DFT results

compound; space group; case; theory; remark; result; expt.
ordered ZnSe0.5Te0.5; R3m, rhombohedral; -2% biaxial strain in the (0001) plane; GGA-PBE; -; V/N 25.8 Å³/atom; -
β-CdH2O2; -; -; r2SCAN+rVV10; -; "lattice constant a 3.511 Å; lattice constant c 4.551 Å; ρ 5.006 g/cc; mean nearest-neighbor separation 1.238 Å; shortest O–neighbor distance in the first coordination shell 0.969 Å; longest O bond length in the first coordination shell 0.969 Å"; a = 3.48, c = 4.67 Å (CdI2 type), density 4.79 g/cm³ (hexagonal)
AlBN2; Pmmn; -; PBE0@PBE; -; calculated bandgap 5.35 eV; -
MnI2; -; ultrathin sheet, on the lattice of MgI2; GGA-PBEsol; -; "mean nearest-neighbor separation 2.877 Å; vertical distance between the top and bottom atoms 3.224 Å; average Mn-site bond length (6 nearest neighbors) 2.877 Å"; -
NbMoO4; C2/m, monoclinic; -1.2% biaxial strain in the (010) plane; GGA-PBEsol; -; "density of electronic states g(E) within roughly 0.4 eV on either side of the Fermi level 0.277 states/eV per atom; strain energy 5.675 meV per atom; average in-plane stress (σxx + σyy)/2 (tensile > 0) -6.368 GPa"; -
Pb3S2Se; P-3m1, trigonal; -2% biaxial strain in the (0001) plane; GGA-PBEsol; -; "strain energy 5.508 meV per atom; average in-plane stress (σxx + σyy)/2 (tensile > 0) -1.644 GPa"; -
Bi2FeAlO6; R-3, rhombohedral; +2% biaxial strain in the (0001) plane; GGA-PBEsol; -; highest spin moment of any atom 3.938 μB; -
ordered Hf0.5Zr0.5O2; P2_1/c, monoclinic; -; SevenNet-0 (machine-learned potential); -; V/N 13.0 Å³/atom; -
HfZrSnS6; P3m1, trigonal; -; optB88-vdW; -; calculated lowest direct band-gap energy E_dir 1.435 eV; -
ordered NaMnP0.25As0.75; P4mm, tetragonal; -; GGA-PBEsol; -; formation energy from the elements -0.39 eV per atom; -
beta-Si3N4; P63/m; +2.4% biaxial strain in the (0001) plane; GGA-PBEsol; -; "lattice constant a 7.808 Å; lattice constant c 2.885 Å; ρ 3.059 g/cc; mean nearest-neighbor separation 1.753 Å; shortest Si–neighbor distance in the first coordination shell 1.751 Å; longest Si bond length in the first coordination shell 1.771 Å"; "unstrained Si3N4 (P63/m): density 3.2 g/cm³ (ceramic, hot-pressed, >95% Si3N4); unstrained Si3N4 (β, P63/m): a = 7.595, c = 2.902 Å (X-ray diffraction)"
Ta2O5; Pbam, orthorhombic; -2% biaxial strain in the (001) plane; GGA-PBEsol; without LO-TO splitting; highest optical phonon frequency at Γ 1025 cm-1; -
AuIn2; P-3m1; -; GGA-PBEsol; -; bulk modulus B 53 GPa; -
NaBiSn2O6; P4mm; -; GGA-PBE; -; "ρ 6.297 g/cc; mean nearest-neighbor separation 2.084 Å; lattice constant a 5.440 Å; lattice constant c 5.037 Å; average Sn-site bond length (first coordination sphere) 1.945 Å"; -
lanarkite-type Pb2MoO5; -; +3% uniaxial strain along [100]; GGA-PBEsol; -; "strain energy 2.325 meV per atom; tension-positive uniaxial stress 1.674 GPa"; -
HgFeAl4O8; F-43m, cubic; -; GGA-PBEsol; -; magnetization M 0.29 μB/atom; -
hexagonal CrSi2; -; -; r²SCAN; -; harmonic mean of the directional hole effective masses 1.145 mₑ; hole mass 3.2 m_e (C40, density-of-states)
YRe2SiC; Cmcm, orthorhombic; -; LDA; -; density of electronic states g(E) within roughly 0.2 eV on either side of the Fermi level 0.431 states/eV per atom; -
GeCSi4N8; R3m; -; LDA; -; V/N 8.3 Å³/atom; -
Lu2VAl8; P4/mmm, tetragonal; -; GGA-PBE; -; highest spin moment of any atom 0.160 μB; -
Zr2TiVC4; Pmmm, orthorhombic; +3% uniaxial strain along [100]; revPBE; -; density of electronic states g(E) within roughly 0.2 eV on either side of the Fermi level 0.324 states/eV per atom; -
PtPdNi2Si4; Pm, monoclinic; +2.4% biaxial strain in the (001) plane; PET-MAD-S 1.6 (machine-learned potential); -; V/N 13.7 Å³/atom; -
HfW2N3; P-3m1, trigonal; on the lattice of HfTi2N3; GGA-PBEsol; -; "mean nearest-neighbor separation 2.136 Å; average W-site bond length (6 nearest neighbors) 2.150 Å"; -
SrTiN2; P4/nmm, tetragonal; at 20 GPa; LDA+U; -; calculated lowest direct band-gap energy E_dir 1.053 eV; SrTiN2 (P4/nmm) at ambient pressure: band gap 1.63 eV (polycrystal, optical absorption edge)